DFT results

MACE-MPA-0 (machine-learned potential) gives Mn2RuAl3 (space group P4/mmm) a G$_{Hill}$ of 71.86 GPa, a Young's modulus E in the Hill approximation of 180.1 GPa, a second-order elastic constant C$_{11}$ of 190.4 GPa, a second-order elastic constant C$_{12}$ of 99.34 GPa, a second-order elastic constant C$_{13}$ of 96.93 GPa and a second-order elastic constant C$_{33}$ of 140.7 GPa.
M08-HX predicts that GaAl2P2As (space group I-4m2) (+4.5% uniaxial strain along [110], other dimensions held) has a calculated bandgap of 4.03 eV.
DFT-HSE06 predicts that tetragonal FeZnSb (space group P4/nmm, #129) (remark: doubtful: a missing or small moment may come from starting with too little spin, or none) has an average volume per atom of 16.2 A^3/atom.
PET-MAD-S 1.6 (machine-learned potential) gives rhombohedral InNb$_{2}$C (space group R3m, #160) a ΔE$_{f}$ of -0.53 eV/atom.
PBEsol+D3 predicts that triclinic ICl$_{3}$ (space group P$\bar{1}$, #2) (at p = 6 GPa) has an average volume per atom of 22.4 A^3/atom. In experiments on ICl3 (P-1) at ambient pressure, the volume is 30.47 Å³/atom (diffraction).
DFT-r2SCAN predicts that tetragonal Al$_{3}$BP$_{4}$ (space group P$\bar{4}$m2, #115) has a density ρ of 2.457 g/cc, an average nearest-neighbor distance ⟨d$_{NN}$⟩ of 2.254 Å, a lattice parameter along the a axis of 3.676 Å, a c of 10.78 Å and a mean bond length between the Al site and its 4 nearest neighbours of 2.335 Å.
HSE06+D3(BJ) gives rhombohedral PtTiSnSe$_{6}$ (space group R3, #146) a calculated bandgap of 0.81 eV.
DFT-r2SCAN gives monoclinic BiBaBS$_{4}$ (space group C2/m, #12) a lattice parameter along the a axis of 15.16 Å, a b of 6.269 Å, a c of 7.679 Å, a density ρ of 4.503 g/cc, an average nearest-neighbor distance ⟨d$_{NN}$⟩ of 2.208 Å and a lattice parameter β (conventional cell) of 101.3 °. Experimentally, it has a = 14.989, b = 6.246, c = 7.559 Å (single crystal, 293 K, single-crystal diffraction, on the paper's own axes).
DFT (LDA) gives WTiS2Se2 (space group P3m1) a DOS within ~0.2 eV of E$_{F}$ of 0.280 states/eV per atom.
DFT-HSE06 predicts that orthorhombic Ir$_{2}$CoScB$_{2}$ (space group Cccm, #66) (+2% biaxial strain parallel to (010), zero out-of-plane strain) has a calculated bandgap of 0.00 eV.
BEEF-vdW gives orthorhombic PbCa$_{2}$Sb$_{2}$ (space group Immm, #71) a ΔE$_{f}$ of -0.63 eV/atom.
MACE-MPA-0 (machine-learned potential) predicts that tetragonal ZnMgTi$_{2}$La$_{4}$N$_{2}$ (space group I4/mmm, #139) has a lowest zone-center optical phonon frequency (negative if imaginary) of -47.54 cm^-1.
HSE12s predicts that triclinic Sn$_{2}$Hg$_{3}$Cs$_{2}$S$_{8}$ (space group P$\bar{1}$, #2) has an average volume per atom of 31.7 A^3/atom.
DFT-PBEsol gives monoclinic Al$_{2}$Li$_{2}$SeS$_{3}$ (space group C2, #5) a mean clamped-ion dielectric constant of 4.593 and a mean long-wavelength refractive index of 2.143.
DFT-PBEsol predicts that orthorhombic PtPdGeSi (space group Pmc2$_{1}$, #26) has a resistivity ρ at 300 K of 19.5 micro-ohm cm.
DFT-HSE06 gives monoclinic Nb$_{2}$InLuO$_{8}$ (space group Cm, #8) a calculated bandgap of 5.02 eV.